First-principles data

r2SCANh run on BaTe4O9 in C2/c (remark: of the electrons alone, at long wavelengths) finished: RI = 1.97, linear birefringence = 0.179
B3LYP run on wolframite-type MgWO4 in P2/c (remark: of the electrons alone, at long wavelengths) finished: RI = 1.98, linear birefringence = 0.192; vs expt.: refractive index = 2.167 (at 1064 nm, greatest principal value, prisms)
GGA-PBEsol run on chalcopyrite zinc silicon diphosphide, r²SCAN-relaxed geometry (remark: on the structure from r²SCAN, of the electrons alone, at long wavelengths) finished: RI = 3.29, linear birefringence = 0.0190; vs expt.: refractive index = 3.06 (at 900 nm, in the basal plane, 300 K), size of the birefringence = 0.007 (at 2066 nm, 300 K)
r²SCAN run on BeAlSiO4(OH) in P21/c (remark: of the electrons alone, at long wavelengths) finished: RI = 1.65, linear birefringence = 0.0193; vs expt.: refractive index = 1.655 (euclase, single crystal, at 589 nm, single value), size of the birefringence = 0.02 (euclase, at 589 nm)
r²SCAN run on rocksalt potassium bromide in Fm-3m, structure from r2SCAN with the rVV10 vdW correction (remark: of the electrons alone, at long wavelengths) finished: RI = 1.57, linear birefringence = 0.000; vs expt.: refractive index = 1.5594 (fcc, at 589 nm)
r2SCANh run on Li2GeO3 (lithium metagermanate) in Cmc2_1 (remark: of the electrons alone, at long wavelengths) finished: RI = 1.67, linear birefringence = 0.0317; vs expt.: refractive index = 1.73 (orthorhombic, at 589 nm, single value)
HSE run on InSb (indium monoantimonide), structure from r2SCAN with the rVV10 vdW correction (remark: on the structure from r²SCAN+rVV10, of the electrons alone, at long wavelengths) finished: RI = 3.75, linear birefringence = 0.000; vs expt.: refractive index = 3.99 (single crystal, at 4300 nm)
r²SCAN run on yttrium gallium garnet (YGG) (remark: of the electrons alone, at long wavelengths) finished: RI = 1.96, linear birefringence = 0.000; vs expt.: refractive index = 1.916 (at 1086.7 nm, minimum deviation)
B3LYP run on α-stannous sulfide in Pnma (remark: of the electrons alone, at long wavelengths) finished: RI = 2.61, linear birefringence = 0.326; vs expt.: SnS (Pnma): refractive index = 3.6 (single crystal, doped, infrared reflectivity)
r2SCAN with independent particles and HSE06's gap, at long wavelengths run on orthorhombic lanthanum gallium oxide, r²SCAN-relaxed geometry finished: RI = 2.06, linear birefringence = 0.0292
PBEsol+U run on perovskite potassium trifluorocobaltate(II), crystal structure from r2SCAN with D4 dispersion (remark: on the structure from r²SCAN+D4, of the electrons alone, at long wavelengths) finished: RI = 1.60, linear birefringence = 0.000; vs expt.: refractive index = 1.468 (powder, at 589 nm, grain immersion)
RPBE run on Be2(BO3)(OH) in Pbca (remark: of the electrons alone, at long wavelengths) finished: RI = 1.60, linear birefringence = 0.0818; vs expt.: refractive index = 1.59 (hambergite, at 589 nm, mean refractive index), size of the birefringence = 0.072 (hambergite, single crystal, at 589 nm, natural mineral)